Computed values

rutile tin dioxide(100) [P4<sub>2</sub>/mnm], 9.5 Å thick film | revPBE | IP: 7.9 eV [experiment: SnO2 (P42/mnm): ionisation energy 8.6 eV]
Zr2SSe3 [Cm], sheet, 2 layers | DFT-LDA | IP: 5.9 eV
aluminum antimonide (AlSb), (110) face, 8.8 Å thick film | DFT (PBE) | IP: 4.9 eV [experiment: ionisation energy 5.22 eV ((110) face)]
LiP<sub>5</sub>(100) [Pna2<sub>1</sub>], 10.5 Å thick film | DFT (PBEsol) | IP: 4.5 eV
1T-hafnium diselenide [P-3m1], two-dimensional crystal, number of layers: 3 | DFT-LDA | IP: 5.5 eV
Y<sub>2</sub>ScNbO<sub>7</sub>(010) [Cm], 9.6 Å thick film | DFT (PBE) | IP: 5.6 eV
In<sub>2</sub>TeSe, two-dimensional crystal | LAK (remark: doubtful) | IP: 5.9 eV
Al<sub>2</sub>TeSe [R3m], two-dimensional crystal, number of layers: 4 | r2SCAN+D3(BJ) (remark: doubtful) | IP: 5.5 eV
GeH, sheet | rev-vdW-DF2 | IP: 4.5 eV
Sn3SSe3Te2, sheet | r2SCAN meta-GGA (remark: doubtful) | IP: 5.8 eV
disilicon dinitride oxide (Si<sub>2</sub>N<sub>2</sub>O) [Cmc2<sub>1</sub>], (110) face, 14.1 Å thick film | PBE0 | IP: 8.0 eV
SiGe(100) [Pmma], 7.9 Å thick hydrogen-passivated film | vdW-DF-cx | IP: 4.7 eV